With HISS, we obtain for Cd4HgSTe4 (space group R3m, #160) a mean atomic volume of 32.7 Å³/atom. Calculations on MnPd3Ag4 (space group Immm, #71) (AFM, alternating (001) planes) with DFT-PBEsol yield a mean atomic volume of 15.4 Å³/atom. Calculations on ScAgZn6 (space group Amm2, #38) with DFT (r2SCAN) yield a mean atomic volume of 15.7 Å³/atom. Calculations on Ti2WAl2 (space group C2/m, #12) (external pressure of 10 GPa) with EAM (force field) (remark: doubtful: it relaxed to a cell whose proportions differ from the given one's by over 8%) yield a mean atomic volume of 16.2 Å³/atom. Calculations on FeAu (space group R-3m, #166) (in the ferromagnetic phase) with DFT (r2SCAN) yield a mean atomic volume of 15.1 Å³/atom. With rMS-RPBEl, we obtain for In2Li2SrP2 (space group R-3m, #166) a mean atomic volume of 22.3 Å³/atom. Calculations on SnHg3S4 (space group P-43m) (-1% biaxial strain in the (001) plane) with r2SCAN+SOC yield a mean atomic volume of 27.5 Å³/atom. Calculations on HfTiPd2Ni2Al2 (space group Pmn21, #31) with DFT-PBEsol yield a mean atomic volume of 14.3 Å³/atom. With hybrid DFT (HSE06), we obtain for bismuth oxysulphide (Bi2O2S) (space group Pnnm, #58) ((100)-plane biaxial strain: +1.5%) a mean atomic volume of 18.2 Å³/atom. Calculations on Li2ReS3 (space group R-3c, #167) with MACE-MPA-0 (machine-learned potential) yield a mean atomic volume of 15.2 Å³/atom. With HSE06+D3, we obtain for C10H18 (space group P21/c, #14) (external pressure of 0.5 GPa) a mean atomic volume of 7.1 Å³/atom. In the lab, C10H18 (P21/c) at ambient pressure shows a volume of 8.67 Å³/atom (150 K, diffraction). With rVV10, we obtain for VPt2SSe5 (space group P3m1, #156) a mean atomic volume of 21.3 Å³/atom. Calculations on Mg4IrPtAl2 (space group P-6m2, #187) with SCAN+rVV10 yield a mean atomic volume of 17.2 Å³/atom. Calculations on InSnBi (space group Pnma, #62) ((010)-plane biaxial strain: +0.5%) with MACE-MPA-0 (machine-learned potential) yield a mean atomic volume of 30.2 Å³/atom. With DFT (r2SCAN), we obtain for Ca5Au4Mg (space group P4/mmm) a mean atomic volume of 25.0 Å³/atom. With PET-MAD-S 1.6 (machine-learned potential), we obtain for Al7Bi3As2Sb2 (space group R3m) a mean atomic volume of 28.7 Å³/atom. Calculations on Pd3Al (space group Pm-3m, #221) with MACE-MPA-0 (machine-learned potential) yield a mean atomic volume of 15.0 Å³/atom. Calculations on Ag2CaCl4 (space group C2/m, #12) with DFT-PBEsol yield a mean atomic volume of 25.0 Å³/atom. With SCAN, we obtain for NbAg (space group P4/nmm, #129) a mean atomic volume of 17.9 Å³/atom. Calculations on Mn2IrRh2PtAl2 (space group P-4m2, #115) (P-4m2 configuration, 67% heteroatomic pairs) with SevenNet-l3i5 (machine-learned potential) yield a mean atomic volume of 14.2 Å³/atom. With MACE-MPA-0 (machine-learned potential), we obtain for NaCd2GaO4 (space group I-42m, #121) a mean atomic volume of 15.3 Å³/atom. With r2SCAN+D3(BJ), we obtain for HfTiSe4 (space group Cm, #8) a mean atomic volume of 23.6 Å³/atom. Calculations on UCu2P2O10 (space group C2/m) (+1% biaxial strain in the (010) plane) with SevenNet-0 (machine-learned potential) yield a mean atomic volume of 13.8 Å³/atom. Calculations on Nb2V2Si4As3P (space group I4mm, #107) with hybrid DFT (HSE06) yield a mean atomic volume of 14.7 Å³/atom.